ErNi2Ge2 (I4/mmm): theory against experiment

Lattice constant c
- calculated, GGA-PBEsol: 9.799 Å
- lab: 9.733 Å (CeAl2Ga2 type)
- lab: 9.764 Å (powder XRD)

Lattice constant a
- calculated, GGA-PBEsol: 3.995 Å
- lab: 4.016 Å (CeAl2Ga2 type)
- lab: 4.019 Å (powder XRD)